First-principles data

We ran DFT (PBE) on the (010) surface of PdCuSn2 (Pnnm) (10.6 Å film) and found that its work function is 4.27 eV.
When a (010)-oriented surface of AuIn₄PdSb₄ (C222) (11.8 Å slab) is calculated with DFT (LDA), the work function is 4.32 eV.
When a (100)-oriented surface of O'3-sodium nickel dioxide (C2/m) (7.5 Å slab) is calculated with DFT (LDA), the work function is 5.55 eV.
When a (010)-oriented surface of IrSi₂Ti (P2₁/m) (8.0 Å slab) is calculated with DFT (PBEsol), the work function is 4.85 eV.
We ran optB88-vdW on the (010) surface of CoNiCu (Imm2) (8.8 Å film) and found that its work function is 4.74 eV.
When a (100)-oriented surface of AlAs₃BIn (Imm2) (5.7 Å slab) is calculated with DFT (LDA), the work function is 4.85 eV.
As measured, NaFeAs (P4/nmm) has a work function of 2.45 eV (on the (001) face, by laser photoemission, on a cleaved crystal). We ran DFT (PBE) on the (100) surface of NaFeAs (P4/nmm) (5.9 Å film) (remark: doubtful) and found that its work function is 3.19 eV.
We ran DFT (LDA) on a two-dimensional (2D) nanosheet of MoNbS₃Se (Cm) (1 layer thick) (remark: doubtful) and found that its work function is 6.17 eV.
We ran DFT (PBEsol) on a film with its surfaces parallel to the (100) planes of BaSn₂Zn₂ (thickness ~7 Å, Na replacing the outermost Ba atoms) and found that its work function is 4.24 eV.
When a (100)-oriented surface of ThCr2Si2-type Ir₂Si₂Y (6.0 Å slab) is calculated with DFT (r2SCAN), the work function is 4.45 eV.
We ran DFT (PBE) on the (010) surface of CoAs (Pnma) (3.5 Å film) and found that its work function is 4.91 eV.
We ran DFT (PBEsol) on a (010)-oriented surface of marcasite-type nickel diarsenide (14.4 Å slab) and found that its work function is 4.88 eV.
When a (010)-oriented surface of ordered NbAs₀.₅P₀.₅ (Imm2) (6.8 Å slab) is calculated with PW91, the work function is 4.63 eV.
When a (110)-oriented surface of SnTe₄W (Imma) (5.6 Å slab) is calculated with DFT (r2SCAN) (remark: doubtful), the work function is 4.97 eV.
We ran WC on a (100)-oriented surface of B₂CoFe (Pmn2₁) (7.5 Å slab) and found that its work function is 4.94 eV.
Experiment gives CoO2Pd (R-3m) a work function of 7.8 eV (single crystal, (0001) face, scanning tunnelling microscopy). When a (112̄0)-oriented surface of CoO₂Pd delafossite (5.7 Å slab) is calculated with DFT (PBEsol), the work function is 4.77 eV.